Simulation summary

1. CdAl4As4S (R3m): SevenNet-l3i5 (machine-learned potential) formation energy per atom -0.55 eV per atom
2. CsBrF (I4/mmm): DFT-PBEsol formation energy per atom -1.92 eV per atom
3. Zr8TaW (P-1): DFT-HSE06 formation energy per atom 0.13 eV per atom
4. LiAlSe2 (I4/mcm): optB88-vdW formation energy per atom -1.10 eV per atom
5. Cs3VO4 (Imm2): DFT-PBEsol formation energy per atom -2.14 eV per atom
6. Mg2Pd3Sn2 (R3m): WC formation energy per atom -0.64 eV per atom
7. SnGe2N4 (Imma): DFT (LDA) (remark: doubtful: it includes the strain energy of another functional's geometry) formation energy per atom -0.18 eV per atom
8. Pd2In3 (P-3m1): rMS-RPBEl formation energy per atom -0.51 eV per atom [experiment: formation enthalpy = -276.2 kJ/mol (powder, 320 K, liquid-tin solution calorimetry)]
9. AlGeP (P3m1): LAK (remark: doubtful: it includes the strain energy of another functional's geometry) formation energy per atom -0.43 eV per atom
10. Rb2TaF4 (Fmmm): WC (remark: doubtful: it includes the strain energy of another functional's geometry) formation energy per atom -2.32 eV per atom
11. Si2TiS3Se3 (P3m1): HSE06+D3(BJ) (remark: doubtful: it includes the strain energy of another functional's geometry) formation energy per atom -0.85 eV per atom
12. PtSi4C4Sn (P3m1): r2SCAN-L formation energy per atom -0.03 eV per atom
13. Mg3Al (Pm-3m): MS0 formation energy per atom 0.02 eV per atom
14. TiCrSn2O8 (Immm): DFT (LDA) (remark: doubtful: it includes the strain energy of another functional's geometry) formation energy per atom -2.26 eV per atom
15. Ru2CuAl3 (P4/mmm): DFT-HSE06 formation energy per atom -0.74 eV per atom
16. Ti2SSeTe2 (P3m1): DFT-r2SCAN (remark: doubtful: it includes the strain energy of another functional's geometry) formation energy per atom -1.11 eV per atom
17. Ca3InO (Pm-3m): DFT-PBEsol formation energy per atom -1.46 eV per atom
18. SrMgAu5 (I-4m2): DFT (LDA) (remark: doubtful: it includes the strain energy of another functional's geometry) formation energy per atom -0.54 eV per atom
19. NaLiBeS2 (Ima2): DFT-r2SCAN formation energy per atom -1.30 eV per atom
20. Sr2AgGa (P4/mmm): DFT (LDA) formation energy per atom -0.30 eV per atom
21. CaYAgGa (F-43m): PET-MAD-S 1.6 (machine-learned potential) formation energy per atom -0.47 eV per atom
22. KNa3Te2 (P-4m2): AM05 formation energy per atom -0.94 eV per atom
23. Ru2Ge (Immm): DFT-r2SCAN formation energy per atom 0.08 eV per atom
24. Na2GaAlO4 (I-4): TM formation energy per atom -2.26 eV per atom